Calculated properties

At the PBEsol level, Li2F (P-3m1) (-0.8% uniaxial strain parallel to [11-20]) shows a mean strain normal to the load axis of 0.128 %.

At the PBEsol level, K3Ta2NbS9 (P4/mmm) shows a wavenumber of the lowest-lying optical phonon at the Brillouin zone centre (negative if imaginary) of 14.66 cm⁻¹.

According to GW (G0W0 from PBE), ScB2N3 (P3m1) has a calculated Eg^dir of 2.342 eV.

At the MACE-MPA-0 (machine-learned potential) level, ScBiO2Te (I4mm) shows an enthalpy of formation of -1.92 eV atom⁻¹.

According to r2SCAN, half-Heusler NbCoSb ((001) biaxial strain, ε∥ = +2.4%, ε⊥ = 0) (remark: doubtful: the average over energy may be far from the value at the Fermi level itself, and can even change the other way) has a density of states within about 0.2 eV of the Fermi energy of 1.518 states/eV per atom.

At the PBEsol level, InGaNSb (Pmc21) shows a density of states within about 0.2 eV of the Fermi energy of 0.127 states/eV per atom.

At the MACE-MPA-0 (machine-learned potential) level, SrZn2Sb2 (P-3m1) shows a volume per atom of 27.9 Å3/atom. Experimentally, SrZn2Sb2 (P-3m1) has a volume of 27.06 Å³/atom (diffraction).

At the PBE level, Hf2NbTiO8 (P-42m) (-1.6% uniaxial strain parallel to [001]) shows a mean strain normal to the load axis of 0.432 %.

According to PBE, a freestanding sheet of CdHgBr4 (using the CdHgCl4 cell parameters) has an ionization potential (IP) of 6.88 eV.

At the HSE06@PBE level, BaPSe3 (P21/c) shows a calculated Eg^dir of 3.080 eV.

At the LDA level, CoNi (Pm-3m) shows a calculated energy band gap of 0.00 eV.

At the PET-OMat-S (machine-learned potential) level, Ta3NbC4 (C2/m) (-0.5% uniaxial strain parallel to [001]) shows a volume per atom of 11.3 Å3/atom.

According to PBEsol, Mg5Zn2O7 (R-3m) (-0.75% uniaxial strain along [11-20]) has an electron effective mass of 0.33 m_0.

At the PBE level, CoZn3 (P4_2/mnm) shows a crystallographic density Dx of 6.787 g/cm3, a ⟨dNN⟩ of 2.352 Å, an a-axis length of 6.093 Å, a cell length c of 6.725 Å and a mean first-shell distance ⟨R⟩ for the Zn site of 2.664 Å.

At the Stillinger-Weber (force field) level, Zn6SSe3Te2 (P3m1) (under an applied pressure of 3 GPa) shows a volume per atom of 23.5 Å3/atom.

According to TPSS, selenium dioxide (SeO2) (P4_2/mnm) (remark: doubtful) has a density of states within about 0.2 eV of the Fermi energy of 0.031 states/eV per atom.